DFT results

crystal & symmetry & system & method & remark & result & lab value \\
\hline
rhombohedral La7Ta3W4O30 & R3, No. 146 & against: water & G₀W₀@r2SCAN & - & computed G₀W₀ gap 5.26 eV & - \\
Ba3NiRu2O9 & P63/mmc & - & r2SCAN meta-GGA & - & elastic shear modulus 60 GPa; elastic modulus (E) 156 GPa & - \\
tetragonal Zn3BeTe4 & I-42m, No. 121 & neutral tellurium vacancy (VTe), Te-rich & r2SCAN+rVV10 & - & formation enthalpy 3.51 eV & - \\
triclinic Cu16In7Al8BSe16S16 & P1, No. 1 & - & r2SCANh & - & V/N 20.8 A^3/atom & - \\
tetragonal Cu2MgSnS4 & I-4, No. 82 & - & HSE06 hybrid DFT & - & computed Eg (direct) 1.51 eV; computed band gap with SOC 1.51 eV & Cu2MgSnS4 (I-4): band gap = 1.55 eV (film, optical absorption) \\
tetragonal La4GeSe3 & I4/mmm, No. 139 & face: (0 0 1) & r2SCAN meta-GGA & - & E_surf of the energetically most favourable (001) termination 0.55 J m-2; work function Φ of the (001) surface (lowest-energy termination) 2.34 eV & - \\
monoclinic Ce7Ti4O6Se12 & Cm, No. 8 & - & r2SCAN meta-GGA & the magnetic order is undecided & largest atom-resolved magnetic moment 1.02 μB; magnetic polarization J 0.01 T; abs((N_↑ − N_↓)/(N_↑ + N_↓)) at EF 8 %; E(lowest non-FM order) − E(FM) -15 meV per magnetic atom & - \\
Ba16TiSn7S32 & P1 & - & r2SCAN+rVV10 & - & total magnetic moment per atom 0.00 μB per atom & - \\
monoclinic Ga2Se3 & - & - & an optimally tuned hybrid (PBE-based) & - & optimally tuned short-range exact-exchange fraction 32.7 %; second central moment of the Wannier function used in the tuning procedure 2.47 Å² & - \\
Ni3Sn-type LaAl3 & P6_3/mmc, No. 194 & - & r2SCAN, harmonic & - & frequency of the lowest-lying optic mode at the Brillouin-zone centre (r²SCAN, imaginary taken as negative) 106 cm-1; r2SCAN wavenumber of the highest optical mode at Γ excluding the non-analytical term 330 cm-1; minimum r2SCAN phonon frequency at cell-doubling zone-boundary points (negative if imaginary) 58 cm-1; largest imaginary phonon frequency (r2SCAN, given as negative, 0 if none) 0 cm-1; ω_max (r2SCAN) 330 cm-1; r²SCAN mean phonon frequency 202 cm-1 & - \\
beta-TaON & P2_1/c, No. 14 & (112) face & GGA-PBEsol & - & γ_surf 1.68 J m-2 & - \\
rhombohedral La2Ir7 & R-3m, No. 166 & (0001) face & r2SCAN meta-GGA & on (0001), with the saddle 0.66 eV below the gas & dissociative adsorption barrier of gas-phase H2O (r2SCAN) 0.00 eV & - \\